First-principles data

Task: estimate the GLLB-SC result for cubic perovskite RbPbCl3 [Pm-3m] (at 0.5 GPa).
Answer: theoretical smallest direct gap 3.373 eV

Task: estimate the GGA-PBEsol result for LaPt3Ga2 [P6/mmm] (+1% biaxial strain in the (0001) plane).
Answer: volume 18.2 Å³/atom

Q: What does GGA-PBEsol give for Ge9Si [Imm2]?
A: The volume is 22.6 Å³/atom.

Task: estimate the HSE06@PBE result for Li2PtF6 [P42/mnm] (+1% biaxial strain in the (001) plane).
Answer: theoretical band gap 4.70 eV

Task: estimate the GGA-PBEsol result for Pd3TeO6 [R3, rhombohedral].
Answer: lowest optical phonon at the zone centre (negative if imaginary) 94.16 cm⁻¹

Q: What does GGA-PBEsol give for HfZr2GeO8 [Pmm2, orthorhombic]?
A: The volume is 10.8 Å³/atom.

Q: What does GGA-PBEsol give for Ta2WGeSi4 [Pmm2] (remark: doubtful: it includes the strain energy of another functional's geometry)?
A: The formation energy is -0.03 eV/atom.

Q: What does PET-OMat-S (machine-learned potential) give for cubic BaSnO3?
A: The lowest optical phonon at the zone centre (negative if imaginary) is 118.2 cm⁻¹.

Q: What does vdW-DF2 give for HfZrO4 [P-4m2, tetragonal] (+1% uniaxial strain along [100])?
A: The theoretical smallest direct gap is 4.247 eV.

Task: estimate the GGA-PBEsol result for HfZrTiN3 [P3m1, trigonal] (-1.5% biaxial strain in the (0001) plane).
Answer: energy relative to the unstrained cell 7.318 meV/atom and mean in-plane stress, positive in tension -7.336 GPa

In the lab, PbZrO3 (Pbam) shows a volume of 14.27 Å³/atom (100 K, diffraction).
Task: estimate the BLYP result for cubic perovskite PbZrO3.
Answer: volume 15.2 Å³/atom

Task: estimate the GGA-PBEsol result for Ti2SiPb [P-6m2, hexagonal] (on the lattice of Ti2SiGe).
Answer: mean distance to the nearest neighbour 2.510 Å and mean distance from the Pb site to its 6 nearest neighbours 2.728 Å